With G0W0 with spin-orbit coupling, we obtain for MgZn2O3 (space group #186) a computed electronic band gap of 3.71 eV. Measurements on MgZn2O3 (alloy, P63mc) find a band gap of 3.99 eV (film, optical transmission). Calculations on Hg3SnF6 (space group #12) with B3LYP yield a computed electronic band gap of 3.47 eV. With r2SCANh, we obtain for LiSi2As3 (space group #36) a computed electronic band gap of 1.87 eV. Calculations on Mo2Te3Se (space group P63/mmc) with r2SCAN+rVV10 yield a computed electronic band gap of 0.85 eV. Calculations on Bi2Te3·4H2O (space group Cm) with hybrid DFT (HSE06) yield a computed electronic band gap of 1.47 eV. Calculations on HgCd3S4 (space group P-43m) with hybrid DFT (HSE06) yield a computed electronic band gap of 1.66 eV. With hybrid DFT (HSE06), we obtain for Cs2AgIn2GaTe6 (space group #15) a computed electronic band gap of 1.97 eV. With hybrid DFT (HSE06), we obtain for KNaCaSiS4 (space group P21) a computed electronic band gap of 4.17 eV. Calculations on Ga3Al3O8 (space group #8) with hybrid DFT (HSE06) yield a computed electronic band gap of 3.41 eV. Calculations on Si2ON2 (space group #60) with hybrid DFT (HSE06) yield a computed electronic band gap of 6.70 eV. Calculations on cubic diamond (C) with r2SCAN+rVV10 yield a computed electronic band gap of 4.34 eV. When it is measured, the band gap is 5.5 eV (diamond, bulk). Calculations on YGeAsO6 (space group P312) with hybrid DFT (HSE06) yield a computed electronic band gap of 6.09 eV. Calculations on irarsite (IrAsS) (space group #198) with hybrid DFT (HSE06) yield a computed electronic band gap of 2.45 eV. With DFT (LDA), we obtain for PdAl2 (space group #225) a computed electronic band gap of 0.00 eV. With DFT (r2SCAN), we obtain for ZrTi3N3 (space group #8) a computed electronic band gap of 0.00 eV. Calculations on Al11O15N (space group P1) with r2SCANh yield a computed electronic band gap of 5.97 eV. Calculations on Be2SiON2 (space group #119) with hybrid DFT (HSE06) yield a computed electronic band gap of 5.44 eV. Calculations on CsCdAlP2 (space group #66) with r2SCANh yield a computed electronic band gap of 1.80 eV. With DFT (r2SCAN), we obtain for Sc3AlB (space group Pm-3m) a computed electronic band gap of 0.00 eV. With hybrid DFT (HSE06), we obtain for WTeSe (space group #164) a computed electronic band gap of 0.84 eV. Calculations on PtTiO4 (space group #109) with hybrid DFT (HSE06) yield a computed electronic band gap of 2.33 eV. With hybrid DFT (HSE06), we obtain for Cd2ZnBe7Te10 (space group #115) a computed electronic band gap of 2.29 eV. With hybrid DFT (HSE06), we obtain for stibnite Sb2S3 (space group Pnma) a computed electronic band gap of 1.82 eV. Measurements on it find a band gap of 1.72 eV (stibnite). Calculations on TlLaS2 (space group #166) (start: r²SCAN) with GW (G₀W₀@r2SCAN) yield a computed electronic band gap of 2.94 eV. Calculations on Ga2GeO5 (space group #62) with hybrid DFT (HSE06) yield a computed electronic band gap of 4.42 eV. With hybrid DFT (HSE06), we obtain for YTa3O6 (space group #189) a computed electronic band gap of 2.07 eV. Calculations on NbSbO4 (space group #33) with hybrid DFT (HSE06) yield a computed electronic band gap of 3.70 eV. As measured, NbSbO4 (Pna21) has a band gap of 3.12 eV (powder). Calculations on CsCuAl2Te4 (space group #40) with DD-RSH-CAM with spin-orbit coupling yield a computed electronic band gap of 2.21 eV. With HSE06 with spin-orbit coupling, we obtain for TlBi3Te2I6 (space group P-1) a computed electronic band gap of 0.83 eV. With hybrid DFT (HSE06), we obtain for OsSiS (space group #31) a computed electronic band gap of 1.43 eV. With r2SCAN+rVV10, we obtain for In3AlN4 (space group #8) a computed electronic band gap of 0.72 eV. Calculations on Ag2CuSbS4 (space group I-42m) with hybrid DFT (HSE06) yield a computed electronic band gap of 0.96 eV.